Calculated properties

| Crystal | Symmetry | Case | Method | Remark | Result | measured |
|---|---|---|---|---|---|---|
| Sc3O | P6322 | +1% biaxial strain in the (0001) plane | WC | - | density of states within about 0.2 eV of the Fermi energy 1.430 states/eV per atom | - |
| Y2LaB6 | R-3m, no. 166 | biaxially strained by +2% in the (0001) plane | PBEsol | - | density of states within about 0.2 eV of the Fermi energy 0.425 states/eV per atom; half-trace of the in-plane stress tensor (compression negative) 4.150 GPa | - |
| In2Pd4Zr3 | P-3m1, no. 164 | at 9 gigapascals | r2SCAN+SOC | - | density of states within about 0.2 eV of the Fermi energy 0.473 states/eV per atom | - |
| Pt3S3Se2Te | P3m1, no. 156 | - | rev-vdW-DF2 | - | density of states within about 0.2 eV of the Fermi energy 0.583 states/eV per atom | - |
| Ti2Se3 | R-3m | +2% uniaxial strain along [11-20], other dimensions held | r2SCAN+rVV10+SOC | - | density of states within about 0.2 eV of the Fermi energy 0.736 states/eV per atom | - |
| Zn6CoLa | P4/mmm, no. 123 | - | r2SCAN+SOC | not the ground state | density of states within about 0.2 eV of the Fermi energy 0.535 states/eV per atom; largest on-site spin moment 1.733 Bohr magnetons; largest orbital moment magnitude on any atom 0.069 Bohr magnetons | - |
| Ti4GeC2P | P-6m2 | -0.5% uniaxial strain along [11-20] | MS-B86bl | - | density of states within about 0.2 eV of the Fermi energy 0.373 states/eV per atom | - |
| AlGa2Ni4La | R-3m, no. 166 | - | HISS | - | density of states within about 0.2 eV of the Fermi energy 0.462 states/eV per atom | - |
| PtRhFeV | Pmmm, no. 47 | at 12 gigapascals | LDA | - | density of states within about 0.2 eV of the Fermi energy 0.704 states/eV per atom; avg. Fermi velocity vF 3.745 10⁵ m/s; largest on-site spin moment 0.000 Bohr magnetons | - |
| hcp Ni | - | ε_[0001] = +1.5%, uniaxial | r²SCAN | - | density of states within about 0.2 eV of the Fermi energy 1.772 states/eV per atom; avg. Fermi velocity vF 2.452 10⁵ m/s; spin polarization near EF -84.39 %; largest on-site spin moment 0.764 Bohr magnetons | unstrained Ni (Fm-3m): ordered moment = 0.62 μB (for Ni, neutron scattering) |
| Au3Pt2 | R-3m, no. 166 | at 4 gigapascals | SCAN | - | density of states within about 0.2 eV of the Fermi energy 0.434 states/eV per atom | - |
| AuCoMn2Sb2 | P-4m2, no. 115 | - | r²SCAN | - | density of states within about 0.2 eV of the Fermi energy 0.413 states/eV per atom; spin polarization near EF 28.30 %; largest on-site spin moment 4.030 Bohr magnetons | - |
| ZrNbSi2Bi2 | P4mm, no. 99 | - | r²SCAN | - | density of states within about 0.2 eV of the Fermi energy 0.307 states/eV per atom; shear modulus (VRH average) 77.49 GPa; Young's modulus (Voigt–Reuss–Hill average) 187.9 GPa; elastic constant C11 191.3 GPa; elastic constant C12 70.44 GPa; elastic constant C13 73.26 GPa | - |
| MnP-type NiSi | - | - | PBEsol | - | density of states within about 0.2 eV of the Fermi energy 0.263 states/eV per atom | - |
| Pd3ScB | Pm-3m, no. 221 | - | HISS | - | density of states within about 0.2 eV of the Fermi energy 0.469 states/eV per atom; shear modulus (VRH average) 13.72 GPa; Young's modulus (Voigt–Reuss–Hill average) 40.07 GPa; elastic constant C11 248.0 GPa; elastic constant C12 128.4 GPa; elastic constant C44 1.57 GPa | - |
| GaTa2Se2 | R-3m, no. 166 | biaxially strained by -1.5% in the (0001) plane | r2SCAN+D3(BJ) | - | density of states within about 0.2 eV of the Fermi energy 0.430 states/eV per atom; energy relative to the unstrained structure 5.247 meV/atom; half-trace of the in-plane stress tensor (compression negative) -2.834 GPa | - |
| MgCu4Sn-type Ni4YMg | - | - | HSEsol | - | density of states within about 0.2 eV of the Fermi energy 0.384 states/eV per atom | - |
| Al8Ti | I4/mmm, no. 139 | - | r²SCAN | - | density of states within about 0.2 eV of the Fermi energy 0.525 states/eV per atom | - |
| WN | C2/m, no. 12 | - | LAK | - | density of states within about 0.2 eV of the Fermi energy 0.181 states/eV per atom; avg. Fermi velocity vF 6.211 10⁵ m/s | - |
| CuNi2Se6 | C2/m, no. 12 | ε_[010] = -2%, uniaxial | PBEsol | - | density of states within about 0.2 eV of the Fermi energy 0.524 states/eV per atom; energy relative to the unstrained structure 2.551 meV/atom; σ_uniaxial (tensile > 0) -2.425 GPa | - |
| Pb2AuPtLa | P4/nmm, no. 129 | - | r²SCAN | - | density of states within about 0.2 eV of the Fermi energy 0.419 states/eV per atom | - |
| CdPd6 | R-3, no. 148 | same cell size and shape as Pd6In | HSE06 | - | density of states within about 0.2 eV of the Fermi energy 0.761 states/eV per atom | - |
| Ca2NiZn2 | Immm | - | LDA | - | density of states within about 0.2 eV of the Fermi energy 0.672 states/eV per atom | - |
| Ga2PbPt2 | P63/mmc, no. 194 | - | r2SCAN+rVV10 | - | density of states within about 0.2 eV of the Fermi energy 0.323 states/eV per atom | - |